Computed values

B3 MgTe, uniaxial [001] strain of +2%
functional: HSE12
calculated energy gap: 3.5 eV
measured: unstrained MgTe (F-43m): band gap 3.5 eV (quoted in the Experimental column of Table 1)

KLaRbS₄Y (P2/m, No. 10)
functional: r²SCAN+rVV10
calculated energy gap: 2.8 eV

Sn2Ge3 (R3m)
functional: r2SCAN
remark: without LO-TO splitting
highest optical phonon frequency at Γ: 272 1/cm

CGaV₂ (P6₃/mmc, No. 194), +3% (0001) biaxial strain, out-of-plane dimension fixed
functional: PBEsol
remark: without LO-TO splitting
highest optical phonon frequency at Γ: 680 1/cm